{"compound": "As4Se2S3", "space_group": "C2/c", "system": "-3.6% uniaxial strain along [100]", "method": "PET-MAD-S 1.6+D3(BJ) (machine-learned potential)", "total energy per atom referenced to zero strain [meV/atom]": 5.563, "σ (uniaxial, tension positive) [GPa]": -2.039}
{"compound": "BaVAsO6", "space_group": "P-31m", "method": "HSE06", "computed bandgap energy [eV]": 3.09}
{"compound": "intermetallic Ni2CoAl4", "space_group": "No. 166", "method": "PBEsol", "formation energy from the elements [eV atom⁻¹]": -0.22}
{"compound": "Pb4S2SeTe", "space_group": "I-42m", "system": "on the lattice of Hg4S2SeTe", "method": "LDA", "DOS within ~0.2 eV of EF [states/eV per atom]": 0.276}
{"compound": "intermetallic Hf5Cd4Al", "space_group": "No. 123", "method": "r2SCAN", "mass density [g/cm3]": 11.20, "average nearest-neighbor distance [Å]": 2.998, "a-axis lattice constant [Å]": 3.030, "c [Å]": 22.11, "first-shell ⟨d⟩ at the Cd site [Å]": 3.194}
{"compound": "La4SeS4", "space_group": "No. 12", "method": "r2SCAN", "avg. NN distance at the La site (6 neighbors) [Å]": 2.953}
{"compound": "intermetallic FeCu4CoAl6", "space_group": "No. 38", "method": "PBEsol", "DOS within ~0.4 eV of EF [states/eV per atom]": 0.425}
{"compound": "Li2TlAsI6", "space_group": "No. 148", "method": "PBEsol", "elastic stiffness coefficient c13 [GPa]": 7.28, "elastic stiffness coefficient c33 [GPa]": 15.61, "elastic stiffness coefficient c44 [GPa]": 7.40, "Poisson's ratio νH in the Hill approximation": 0.245, "longitudinal sound speed in the polycrystalline material [km/s]": 2.211, "speed of sound (shear waves, polycrystal) [km/s]": 1.284}
{"compound": "Mg2Zn3O5 (magnesium zinc oxide)", "space_group": "No. 44", "method": "r2SCAN", "maximum first-shell bond length around magnesium [Å]": 1.965}
{"compound": "intermetallic WMn2Al", "space_group": "No. 123", "method": "LDA", "DOS within ~0.2 eV of EF [states/eV per atom]": 1.017, "mean Fermi speed [10⁵ m/s]": 2.240, "largest atomic spin magnetic moment [Bohr magnetons]": 0.000}
{"compound": "CV2", "space_group": "P-3m1", "method": "GW (G₀W₀@PBEsol)", "DOS within ~0.2 eV of EF [states/eV per atom]": 0.361, "mean Fermi speed [10⁵ m/s]": 2.298}
{"compound": "intermetallic Rh3AgCu2Al2", "space_group": "No. 47", "method": "HSE06", "computed bandgap energy [eV]": 0.00}
{"compound": "CsRb3Cd4O2S4", "space_group": "P1", "method": "SevenNet-l3i5 (machine-learned potential)", "average volume per atom [Å^3/atom]": 27.0}
{"compound": "Ba3SiAlSn2", "space_group": "No. 44", "method": "BEEF-vdW", "average volume per atom [Å^3/atom]": 35.1}
{"compound": "In", "space_group": "I4/mmm", "method": "PBEsol+D3", "average volume per atom [Å^3/atom]": 24.6, "experiment": "volume 25.49 Å³/atom (diffraction)"}
{"compound": "HfZrSi4C6", "space_group": "Cm", "method": "r2SCAN", "me* [m0]": 0.33}